According to PBEsol, a neutral vanadium vacancy defect (Va$_\text{V}$) (site 1 of 5) in V$_{14}$MoIr (space group P4/mmm) (32-site supercell) has a density of states N(E) averaged over approximately E$_F$ ± 0.4 eV of 1.288 states/eV per atom.

At the SOGGA11 level, a neutral O vacancy defect (Vac$_\text{O}$) (site 5 of 5) in Fe$_2$B$_2$O$_5$ (space group P$\bar{1}$) (36-site supercell, all Δμ = 0 relative to the elemental phases) (remark: doubtful: it includes the strain energy of another functional's geometry) shows a formation enthalpy of 4.62 eV.

According to PBEsol, La$_2$Pt$_4$CuSi$_3$ (space group C222) has a density of states N(E) averaged over approximately E$_F$ ± 0.4 eV of 0.531 states/eV per atom.

According to LDA, NiCuSn$_6$ (space group R$\bar{3}$) (remark: doubtful) has a density of states N(E) averaged over approximately E$_F$ ± 0.2 eV of 0.371 states/eV per atom.

At the OFR2 level, W$_2$MoSi$_5$C$_8$ (space group R3m) shows a density of states N(E) averaged over approximately E$_F$ ± 0.4 eV of 0.332 states/eV per atom.

According to r2SCAN, a Cu-for-Ta substitution (Cu$_\text{Ta}$) in double perovskite Sr$_2$AlTaO$_6$ (doped with 25% copper) has a calculated maximum bandgap in the neighbourhood of the Fermi energy of 3.818 eV and a calculated energy gap between occupied and unoccupied states of 0.136 eV.

According to PBEsol, a neutral Ga-on-Al antisite (Ga$_\text{Al}$) (site 2 of 5) in GaAl$_5$As$_3$Sb$_3$ (space group Cm) (24-site supercell, all Δμ = 0 relative to the elemental phases) (remark: doubtful: it relaxed to a cell whose proportions differ from the given one's by over 8%) has a formation enthalpy of -0.04 eV.

According to LDA, MgVO$_3$ (space group Cmcm) has an electron effective mass of 2.04 m0.

According to rev-vdW-DF2, Sc$_3$S$_4$ (space group P$\bar{1}$) has a density of states N(E) averaged over approximately E$_F$ ± 0.4 eV of 0.319 states/eV per atom.

According to vdW-DF-C09, Mg$_2$Sc$_3$Zr (space group P4/mmm) has an average volume per atom of 22.9 Å^3/atom.

At the vdW-DF3-opt2 level, ScNbC$_2$ (space group P6$_3$/mmc) (remark: doubtful: it includes the strain energy of another functional's geometry) shows a ΔE$_f$ of -0.65 eV per atom.

According to r2SCAN, Mo$_2$BC (space group Cmcm) has a density of states N(E) averaged over approximately E$_F$ ± 0.2 eV of 0.365 states/eV per atom.

At the optB88-vdW level, orthorhombic ordered LaGa0.5Al0.5Si2 (space group Amm2) (remark: doubtful: it includes the strain energy of another functional's geometry) shows a ΔE$_f$ of -0.35 eV per atom.

According to HSE06, NaHgSe (space group C2/m) has an average volume per atom of 30.8 Å^3/atom.

According to HSE06, Cu$_2$GeSe$_3$(100) surface (space group Cmc2$_1$) (17.5 Å thick film) has a calculated smallest direct gap of 1.208 eV. In the lab, bulk Cu2GeSe3 (Imm2) shows a band gap of 0.78 eV.

According to DD-RSH-CAM, Pb$_7$S$_3$Se$_4$ (space group Cm) has a calculated maximum bandgap in the neighbourhood of the Fermi energy of 0.549 eV and a calculated energy gap between occupied and unoccupied states of 0.549 eV.

According to HSE06, a P-for-As substitution (P$_\text{As}$) in luzonite (Cu$_3$AsS$_4$) (1 of 4 replaced) (remark: doubtful: it includes the strain energy of another functional's geometry) has a substitution energy E$_{sub}$ of -0.75 eV.

At the PBEsol level, rhombohedral InLi2RbCl6 (space group R-3) shows a bulk modulus of 16 GPa.

At the OFR2 level, a neutral Te-on-Ta antisite (Te$_\text{Ta}$) (next to 6 Se) in Ta$_2$W$_2$Se$_7$Te (space group Pm) (24-site supercell) shows a density of states N(E) averaged over approximately E$_F$ ± 0.4 eV of 0.428 states/eV per atom.

At the PBEsol level, CoPt2Pd2 (space group I4/mmm) shows a bulk modulus of 237 GPa.

At the r²SCAN-L level, Au substituting for Zn in Ca2Zn3Al (space group P63/mmc) (1 in 18) (remark: doubtful: it includes the strain energy of another functional's geometry) shows a substitution energy E$_{sub}$ of -0.86 eV.

According to r²SCAN+rVV10, a Pb-for-As substitution (Pb$_\text{As}$) in Ca$_2$AlGeAs (space group P$\bar{1}$) (1 of 6 replaced) has a substitution energy E$_{sub}$ of 2.55 eV.

According to PBEsol, a Zn-for-Ni substitution (Zn$_\text{Ni}$) (6-fold site) in CaCu5-type LaNi$_5$ (space group P6/mmm) (doped with 6.67% zinc) has a DOS spin polarization near E$_F$ of -20.00 %, a net spin magnetisation per cell of 2.763 μ_B and a maximum site-projected spin moment of 0.242 μ_B.

At the r²SCAN+rVV10 level, orthorhombic CrIn2TeO8(010) (space group Cmmm) (3.4 Å film) shows a magnetic moment of 0.17 μ_B/atom.